First-principles data

## monoclinic AgMgAsS₃ (space group Cc, monoclinic)
DFT (PBE) results
crystal density: 3.712 g cm⁻³
mean NN distance: 2.369 Å
lattice parameter along the a axis: 6.714 Å
b lattice parameter: 11.37 Å
cell length c: 7.745 Å
β (conventional cell): 113.4 °

## CsCl-type RuSi, under 4.5 GPa pressure
DFT (PBEsol) results
D(E) averaged from about 0.2 eV below to about 0.2 eV above EF: 0.126 states/eV per atom

## orthorhombic ordered Mg₀.₂Cd₀.₈Te (space group Imm2, orthorhombic), (010)-plane biaxial strain: +3.6%, cell clamped out of plane
DFT (PBE) results
computed smallest direct gap: 0.588 eV

## orthorhombic HAlO₂ (space group Pmn2₁, orthorhombic), under 10 GPa pressure
TPSS results
volume: 6.8 Å³/atom
lab value: HAlO2 (Pmn21) at ambient pressure: volume 7.05 Å³/atom (diffraction)

## cubic ordered Al₀.₇₅In₀.₂₅P (space group P4̄3m, cubic), +0.5% biaxial strain parallel to (001)
SevenNet-l3i5 (machine-learned potential) results
total energy per atom referenced to zero strain: 0.368 meV per atom
average in-plane normal stress (+ tensile, − compressive): 0.525 GPa

## monoclinic BaCaMg₄P₄ (space group P2/m, monoclinic)
PET-OMat-S (machine-learned potential) results
volume: 23.7 Å³/atom

## monoclinic YScGa₄N₆ (space group Cm, monoclinic), +0.8% biaxial strain parallel to (100)
B3LYP results
computed smallest direct gap: 4.353 eV

## orthorhombic tridymite (SiO₂) (space group C222₁, orthorhombic), uniaxially strained by +3% along [010], zero transverse strain
GLLB-SC results
remark: doubtful
hole effective mass (harmonic mean over directions): 4.577 m₀

## cubic BaSrRu₂O₆ (space group Fm3̄m, cubic)
SevenNet-l3i5 (machine-learned potential) results
E_f: -1.71 eV/atom

## tetragonal Nb₄MnSi (space group P4/mcc, tetragonal)
DFT (PBE) results
volume: 16.5 Å³/atom

## gray antimony (Sb)
MS2 results
remark: doubtful
D(E) averaged from about 0.4 eV below to about 0.4 eV above EF: 0.165 states/eV per atom

## tetragonal Hf₂GeSiO₈ (space group I4̄m2, tetragonal)
LAK results
computed energy band gap: 5.90 eV